DFT results

At the WC level, the cadmium zinc telluride Cd6ZnTe7 [#160] (remark: doubtful: it includes the strain energy of another functional's geometry) shows a ΔE_f of -0.23 eV per atom. At the PET-OMat-S (machine-learned potential) level, Cu3SbSe4 [#7] shows a ΔE_f of -0.13 eV per atom. As measured, Cu3SbSe4 (I-42m) has a formation enthalpy of -178 kJ/mol, or -0.231 eV per atom (at 298 K, by electromotive force measurements). At the HSE06 level, CuFeBi intermetallic [#129] (remark: doubtful: it includes the strain energy of another functional's geometry) shows a ΔE_f of 0.14 eV per atom. According to PBEsol, HfO2 [P42/nmc] has a ΔE_f of -3.64 eV per atom. Experiment gives HfO2 (phase not stated) a formation enthalpy of -1140 kJ/mol. According to LDA, S4Se2Sn2W [#12] (remark: doubtful: it includes the strain energy of another functional's geometry) has a ΔE_f of -0.38 eV per atom. According to rVV10, the mercury zinc telluride HgZn3Te4 [#121] (remark: doubtful: it includes the strain energy of another functional's geometry) has a ΔE_f of -0.30 eV per atom. At the optB88-vdW level, Ba6Zn2CdIn3 intermetallic [#71] (remark: doubtful: it includes the strain energy of another functional's geometry) shows a ΔE_f of -0.43 eV per atom. At the GAM level, CuPSiTi [#129] shows a ΔE_f of -0.56 eV per atom. According to PBEsol, Hf2W intermetallic [#12] has a ΔE_f of 0.05 eV per atom. At the PBEsol level, PbSnO3 (lead metastannate) [#140] shows a ΔE_f of -1.47 eV per atom. At the OFR2 level, the potassium technetium bromide KTcBr6 [#148] (remark: doubtful: it includes the strain energy of another functional's geometry) shows a ΔE_f of -0.85 eV per atom. At the HSE06 level, CsMg4SbBi2 [P4/mmm] shows a ΔE_f of -0.52 eV per atom. At the PBEsol level, cubic SnTiO3 [Pm-3m] (started as Pmmm) shows a ΔE_f of -2.32 eV per atom. At the HSE06 level, Cr2Os intermetallic [#227] (remark: doubtful: it includes the strain energy of another functional's geometry) shows a ΔE_f of 0.75 eV per atom. According to MACE-MPA-0 (machine-learned potential), the lead cadmium sulfide Pb3Cd2S5 [#139] has a ΔE_f of -0.50 eV per atom. According to HSE06, SrAu2In2 intermetallic [#129] has a ΔE_f of -0.55 eV per atom. According to r2SCAN, Nb3Ru5Ni4 intermetallic [#47] has a ΔE_f of -0.23 eV per atom. At the PBEsol level, Mn2As2O7 (manganese pyroarsenate) [#12] (ferromagnetic) shows a ΔE_f of -1.25 eV per atom. According to MS1, C18H4F4N4Te4 [#2] (remark: doubtful: it includes the strain energy of another functional's geometry) has a ΔE_f of 0.02 eV per atom. According to BEEF-vdW, the titanium iridium oxide TiIrO4 [#47] (remark: doubtful: it includes the strain energy of another functional's geometry) has a ΔE_f of -1.87 eV per atom. According to OFR2, LiHgBi intermetallic [#63] (remark: doubtful: it includes the strain energy of another functional's geometry) has a ΔE_f of -0.18 eV per atom. At the HSE06 level, PbS2Se2W [#164] (remark: doubtful: it includes the strain energy of another functional's geometry) shows a ΔE_f of -0.01 eV per atom. According to mBEEF, Mn2Ag3Al intermetallic [#99] (remark: doubtful: it includes the strain energy of another functional's geometry) has a ΔE_f of -0.03 eV per atom. At the PBEsol level, HgMg5S4Te2 [#156] shows a ΔE_f of -0.97 eV per atom.